Calculated properties

| Compound | Space group | Case | Theory | Remark | Bulk modulus B [GPa] | measured |
|---|---|---|---|---|---|---|
| B2 NiGa | Pm-3m | - | r²SCAN | doubtful | 176 | - |
| In₈P₆AsSb | Cm | - | PET-MAD-S 1.6 (machine-learned potential) | - | 60 | - |
| CuO | P4₂/mmc | - | PBEsol | - | 164 | - |
| AgAuPb₄ | I422 | - | MACE-MPA-0 (machine-learned potential) | - | 46 | - |
| Sc₂PdIn | F-43m | - | MACE-MPA-0 (machine-learned potential) | - | 82 | - |
| In3AlGa2P6 | P31m | - | r²SCAN | - | 76 | - |
| AlCNi₃ | Pm-3m | - | PBE | doubtful | 196 | - |
| CsCl-type AlRh | - | - | LDA | - | 225 | - |
| Ga₂AlAsSb₂ | P3m1 | - | PBEsol | - | 56 | - |
| fcc Co | - | - | MACE-MPA-0 (machine-learned potential) | - | 206 | bulk modulus 187 GPa (fcc) |
| Ba₃PbO | Pm-3m | same cell size and shape as Sr₃PbO | optB88-vdW | - | 86 | - |
| TaVC₂ | P4/mmm | - | PBEsol | - | 329 | - |
| Co2Al3 | R-3m | - | EAM (force field) | doubtful: it relaxed to a cell whose proportions differ from the given one's by over 8% | 92 | - |
| rock-salt CdSe | - | - | LDA | - | 88 | bulk modulus 74 GPa (6-coordinate, high-pressure phase) |
| alpha-HgS | - | - | r²SCAN | - | 18 | bulk modulus 19.4 GPa (cinnabar, powder, compressibility data) |
| B2 MgAg | - | - | PBEsol | - | 72 | bulk modulus 64.8 GPa (beta', single crystal, 350 K, from single-crystal elastic constants) |
| HfTiTa₂Si₈ | Pm | - | PET-OMAD-S (machine-learned potential) | - | 148 | - |
| In₂AlSb₃ | P3m1 | - | LDA | - | 49 | - |
| B₅NP₄ | R3m | - | GFN1-xTB (tight binding) | - | 185 | - |
| Cd2SSe | R-3m | - | SevenNet-0 (machine-learned potential) | - | 66 | - |
| B2 MgSc | Pm-3m | - | CHGNet 0.3.0 (machine-learned potential) | - | 32 | - |
| cuprite Cu₂O | - | - | PBE+D3(BJ) | - | 116 | bulk modulus 105.7 GPa (Cu2O type, 293 K, adiabatic, Hill average from single-crystal elastic constants, ultrasonic pulse) |
| YGaN₂ | P3m1 | - | PBE | - | 119 | - |
| FeCoPt₂ | I-4m2 | - | MACE-MPA-0 (machine-learned potential) | - | 221 | - |